* BaMnO3 (space group P63mc), +0.75% biaxial strain in the (0001) plane: DFT-PBEsol mean atomic volume 13.6 Å³/atom [experiment: unstrained BaMnO3 (P63/mmc): volume = 13.03 Å³/atom (diffraction)]